DFT results

Task: estimate the BLYP result for MgZn2-type TiZn2 (-1.5% equibiaxial strain in (0001)).
Answer: average volume per atom 15.0 Å³ per atom
When unstrained TiZn2 (P63/mmc) is measured, the volume is 15.19 Å³/atom (diffraction).

Task: estimate the DFT (PBE) result for ZnCd2Se2Te in P3m1.
Answer: lowest zone-center optical phonon frequency (negative if imaginary) 31.48 cm^-1

Q: What does DFT (r2SCAN) give for Ba2RuTiO6 in P4/mmm (remark: doubtful)?
A: The E_f is -2.72 eV/atom.

Q: What does DFT (r2SCAN) give for cubic SrNbO3 (under uniaxial strain of -1% in the [110] direction)?
A: The calculated band gap is 0.00 eV.

Q: What does WC give for ZnAl2O4 spinel in Fd-3m?
A: The calculated minimum direct band gap is 3.998 eV.

Q: What does CHGNet 0.3.0 (machine-learned potential) give for ordered In0.4Ga0.2Al0.4As in R3m (-2% equibiaxial strain in (11-20))?
A: The average volume per atom is 25.5 Å³ per atom.

Task: estimate the PBEsol+U result for ordered Ge0.5Si0.5O2 in I4_1md.
Answer: conduction-band effective mass 0.32 m_0

Q: What does DFT (PBEsol) give for Pd3Sn in Pmmn (+1.6% biaxial strain in the (100) plane, other dimensions held)?
A: The average nearest-neighbor distance is 2.791 Å, the shortest Sn–X distance (X in the first shell) is 2.791 Å and the maximum distance from Sn to its first-shell neighbors is 2.915 Å.

Q: What does MACE-MPA-0 (machine-learned potential) give for ordered MgSi0.5Ge0.5O3 in R3?
A: The bulk modulus is 180 GPa.

Task: estimate the GFN1-xTB (tight binding) result for ordered AlP0.75As0.25 in Amm2.
Answer: θ_D from the mean sound velocity 438.6 K

Q: What does DFT (PBEsol) give for ZrTi2N3 (zirconium titanium nitride) in P-3m1 (+3% equibiaxial strain in (10-10))?
A: The calculated band gap is 0.00 eV.

Q: What does DFT-LDA give for ordered Hf0.5Ti0.5SnO4 in I-42m?
A: The calculated minimum direct band gap is 2.435 eV.